WPd7Pt4 [P-1] by r2SCAN → volume 15.0 Å³/atom
monoclinic Ag<sub>3</sub>PbCl<sub>2</sub>F<sub>6</sub> [C2/m] by r2SCAN → volume 17.5 Å³/atom
monoclinic SiCl<sub>2</sub> (silicon dichloride) [C2/c] by r2SCAN+rVV10 → volume 28.9 Å³/atom; vs expt.: volume = 30.35 Å³/atom (293 K, diffraction)
La2Cu2O5 [P-1] by r2SCAN+U → volume 13.0 Å³/atom; vs expt.: La2Cu2O5 (Pbam): volume = 12.52 Å³/atom (296 K, diffraction)
Ca2BiAs2 [P4/mbm] by r2SCAN+rVV10 → volume 25.4 Å³/atom
monoclinic C<sub>12</sub>H<sub>12</sub>N<sub>2</sub>O<sub>2</sub> [C2/c] by r2SCAN+rVV10 → volume 8.6 Å³/atom
hexagonal Ti<sub>10</sub>Ge<sub>3</sub>As<sub>3</sub> [P-62m] by r2SCAN → volume 15.9 Å³/atom
tetragonal BaAg<sub>2</sub>SbAs [P4/nmm] by r2SCAN+rVV10 → volume 25.0 Å³/atom
Cs2U2SnTe6 [C2/m] by r2SCAN+rVV10 → volume 42.8 Å³/atom
orthorhombic Ti<sub>2</sub>PdAu<sub>2</sub> [Cmcm] by r2SCAN → volume 16.4 Å³/atom
orthorhombic BaSrGaAl [Amm2] by r2SCAN → volume 35.0 Å³/atom
triclinic C<sub>4</sub>H<sub>11</sub>NO<sub>6</sub>P<sub>2</sub> [P-1] by r2SCAN+rVV10 → volume 8.4 Å³/atom; vs expt.: volume = 8.75 Å³/atom (293 K, diffraction)
orthorhombic Li<sub>2</sub>ZnRhF<sub>8</sub> [Cmmm] by r2SCAN → volume 11.1 Å³/atom
tetragonal Sr<sub>2</sub>CoTiO<sub>6</sub> [P4/mmm] by r2SCAN+U → volume 11.6 Å³/atom
monoclinic K<sub>2</sub>TiTe<sub>2</sub>S [C2/c] by r2SCAN+rVV10 → volume 33.0 Å³/atom
cubic Cs<sub>3</sub>RhH<sub>6</sub> [Fm-3m] by r2SCAN → volume 18.9 Å³/atom
orthorhombic CaCuScTe<sub>2</sub>Se [Cmcm] by r2SCAN → volume 24.7 Å³/atom
La2ScInO6 [P21/c] by r2SCAN → volume 13.7 Å³/atom
hexagonal ZrOsP [P-62m] by r2SCAN → volume 15.3 Å³/atom
orthorhombic MoRuB [Pnma] by r2SCAN → volume 11.6 Å³/atom
rhombohedral BaAgSeBr [R-3m] by r2SCAN+rVV10 → volume 31.2 Å³/atom
tetragonal VRhAl<sub>2</sub> [P4/mmm] by r2SCAN → volume 14.0 Å³/atom
tetragonal BaHg<sub>2</sub>F<sub>8</sub> [I422] by r2SCAN → volume 18.2 Å³/atom
monoclinic BaGeS<sub>3</sub> [P2<sub>1</sub>/c] by r2SCAN+rVV10 → volume 24.9 Å³/atom
monoclinic Rb<sub>2</sub>V<sub>3</sub>Cl<sub>8</sub> [C2/m] by r2SCAN+U+rVV10 → volume 27.2 Å³/atom
monoclinic SrRhZn<sub>11</sub> [C2/m] by r2SCAN → volume 15.9 Å³/atom
rhombohedral Sc<sub>4</sub>ZrAl<sub>2</sub> [R-3m] by r2SCAN → volume 21.7 Å³/atom
erbium pyrogermanate (Er<sub>2</sub>Ge<sub>2</sub>O<sub>7</sub>) by r2SCAN → volume 12.8 Å³/atom; vs expt.: volume = 12.88 Å³/atom (diffraction)
monoclinic CrNp<sub>8</sub>S<sub>17</sub> [C2/m] by r2SCAN → volume 22.1 Å³/atom
orthorhombic Ba<sub>2</sub>YScS<sub>5</sub> [Cmc2<sub>1</sub>] by r2SCAN+rVV10 → volume 26.0 Å³/atom
hexagonal CeAuIn [P-62m] by r2SCAN → volume 24.8 Å³/atom; vs expt.: volume = 24.27 Å³/atom (diffraction)
monoclinic Ag<sub>3</sub>Bi<sub>2</sub>SnTe<sub>6</sub> [C2/m] by r2SCAN+rVV10 → volume 28.4 Å³/atom